Simulation summary

At the DFT (r2SCAN) level, BaTiSe3 (space group P63/mmc) (+1% uniaxial strain along [0001]) (remark: doubtful) shows a near-Fermi-level density of states (DOS, window half-width ≈ 0.2 eV) of 0.244 states/eV per atom.
At the rev-vdW-DF2 level, PtHf₃Se₈ (space group P3̄m1) shows a cell volume per atom of 24.1 Å³/atom.
According to DFT-PBEsol, HgSe (space group P3₂21) (+1.6% [11̄00] uniaxial strain) has a theoretical min. direct gap of 0.636 eV. As measured, unstrained HgSe (F-43m) has a band gap of 0.0 eV (zero-gap material).
At the hybrid DFT (HSE06) level, Ag₂Co₃Rh (space group Amm2) shows a magnetization M of 1.25 Bohr magnetons per atom.
At the optB88-vdW level, Zn₄Cd₄Se₇Te (space group P3m1) ([112̄0], [0001] shear strain component = +6.75%) (remark: doubtful: the gap is so narrow that the bands may be crossed or inverted) shows a theoretical min. direct gap of 0.025 eV.
At the r2SCAN+D3(BJ)-ATM level, C₆Cl₂N₂S₄ (space group P2₁/c) (at p = 2 GPa) shows a cell volume per atom of 15.1 Å³/atom. Measurements on C6Cl2N2S4 (P21/c) at ambient pressure find a volume of 16.90 Å³/atom (293 K, diffraction).
At the hybrid DFT (HSE06) level, FeErC₂ (space group Amm2) shows a theoretical VBM–CBM gap of 0.00 eV.
According to OFR2, Mo₂PbTl₂O₈ (space group R3̄m) (remark: doubtful) has an orientationally averaged effective hole mass (harmonic average) of 1.270 mₑ.
According to hybrid DFT (HSE06), AgCuAl2S4 (space group I-42m) has a theoretical VBM–CBM gap of 2.64 eV.
At the rVV10 level, beta-InSe (space group P6₃/mmc) (+1% [0001] uniaxial strain) (remark: without LO-TO splitting) shows a highest-frequency Γ mode without LO–TO splitting of 212 cm-1. Experiment gives unstrained InSe (P63/mmc) a highest zone-centre phonon of 227 cm⁻¹ (micro-Raman at room temperature).
According to hybrid DFT (HSE06), MnCaTeSO₈ (space group P3m1) (in the CaMgTeSO₈ lattice) has a maximum atom-resolved spin moment of 4.581 Bohr magnetons.
According to DFT-PBEsol, 33R-SiC (biaxially strained by -2.4% in the (101̄0) plane) has an orientationally averaged effective hole mass (harmonic average) of 0.597 mₑ, an energy difference ΔE with respect to the unstrained lattice of 21.32 meV per atom and a half-trace of the in-plane stress tensor (compression negative) of -14.15 GPa. In the lab, unstrained SiC (alpha, wurtzite, P63mc) shows a hole mass of 1 m_e (300 K).
According to r2SCAN+SOC, Ga₅Ir₂ (space group C2/c) (-3% [010] uniaxial strain) has a theoretical VBM–CBM gap of 0.00 eV.
At the PET-MAD-S 1.6 (machine-learned potential) level, WC-type NbN (space group P6̄m2) shows a cell volume per atom of 11.0 Å³/atom. In the lab, NbN (P-6m2) shows a volume of 10.44 Å³/atom (diffraction).
At the r2SCAN+D3(BJ) level, MoCl₆ (space group P3̄1m) shows an orientationally averaged effective hole mass (harmonic average) of 1.865 mₑ.
At the hybrid DFT (HSE06) level, Hg₅MgTe₆ (space group P3m1) (+1.5% strain along [112̄0], no Poisson relaxation) shows a theoretical VBM–CBM gap of 0.19 eV.
At the DFT (r2SCAN) level, Ru2CoNi2Al3 (space group R3m) (+3% uniaxial strain along [1-100]) shows a cell volume per atom of 12.6 Å³/atom.
According to PET-OMat-S (machine-learned potential), La3YAu4Ge4 (space group C2/m) has a formation energy per atom of -0.87 eV per atom.
At the EAM (force field) level, D022 Al₃Ti (remark: doubtful: it relaxed to a cell whose proportions differ from the given one's by over 8%) shows a cell volume per atom of 17.1 Å³/atom.
At the PET-OMAD-S (machine-learned potential) level, SnCu₃CdMg (space group P6₃mc) shows a formation energy per atom of -0.09 eV per atom.
According to DFT (r2SCAN), TaLuO₄ (space group I4₁/a) (at p = 20 GPa) (remark: doubtful) has an orientationally averaged effective hole mass (harmonic average) of 2.005 mₑ.
According to hybrid DFT (HSE06), C₁₄H₁₄I₆Sn (space group Cc) (at p = 3 GPa) has a cell volume per atom of 14.3 Å³/atom. As measured, C14H14I6Sn (Cc) at ambient pressure has a volume of 16.88 Å³/atom (300 K, diffraction).
According to DFT-PBEsol, Al₃Pt₂Co₃ (space group R3̄m) (in the Co₃Pt₂Ni₃ lattice) has a near-Fermi-level density of states (DOS, window half-width ≈ 0.2 eV) of 0.855 states/eV per atom, a spin polarization ratio near the Fermi energy of -54.26 % and a maximum atom-resolved spin moment of 1.446 Bohr magnetons.
At the DFT-PBEsol level, MnCd₃S₃Se (space group P4/mmm) (remark: not the ground state) shows a cell volume per atom of 19.8 Å³/atom.